Calculations on the (11-20) face of Ag4CuIn in P3m1, #156 (8.8 Å thick film) with vdW-DF2 yield a work function of 4.53 eV. In the lab, Na2UO4 (Pccn) shows a volume of 14.49 Å³/atom (diffraction). With PBEsol, we obtain for Na2UO4 in Pbam a volume of 13.8 Å^3/atom. Calculations on the (110) surface of Ta3Nb5 in P4/mmm (4.6 Å film) with r2SCAN+D3(BJ)-ATM yield a work function of 4.47 eV. With HSE06, we obtain for the neutral H(i) defect in Pt3Sn2 in Cmcm, #63 (30-site supercell, μ_Pt at the Pt-rich limit) (remark: doubtful: it includes the strain energy of another functional's geometry) a formation energy E_f of 0.63 eV.